[r2SCAN] Y5SeP4 [R-3m, no. 166]: V/N = 23.1 Å³/atom
[r2SCAN] InAl4NAs4 [R3m, no. 160]: V/N = 21.2 Å³/atom
[r2SCAN] Y3Rh2AuIn3 [P-62m, no. 189]: V/N = 21.7 Å³/atom
[optB88-vdW] TiNi4Au [F-43m], at 2.5 GPa: V/N = 12.4 Å³/atom
[PET-OMAD-S+D3(BJ) (machine-learned potential)] BiNS2Cl6 [Immm]: V/N = 24.3 Å³/atom
[rVV10] 1T-NbS2 [P-3m1, no. 164], at 1 GPa: V/N = 19.4 Å³/atom
[PBEsol] BaAgCu2 [R-3m, no. 166]: V/N = 22.8 Å³/atom
[mBEEF] tetragonal MoB, -3% axial strain in the [001] direction: V/N = 10.0 Å³/atom; vs measured: unstrained MoB (I41/amd): volume 10.23 Å³/atom (diffraction)
[PET-OMat-S (machine-learned potential)] Cs2BeSi [Cmcm, no. 63]: V/N = 36.4 Å³/atom
[PET-OMAD-S+D3(BJ) (machine-learned potential)] Ga5Al2As5Sb2 [R3m, no. 160], +1.5% axial strain in the [0001] direction: V/N = 23.8 Å³/atom
[r²SCAN+D3(BJ)] BeTe [P-3m1, no. 164]: V/N = 23.4 Å³/atom
[r²SCAN+rVV10] Ti4C2AsSe [P-6m2, no. 187]: V/N = 13.2 Å³/atom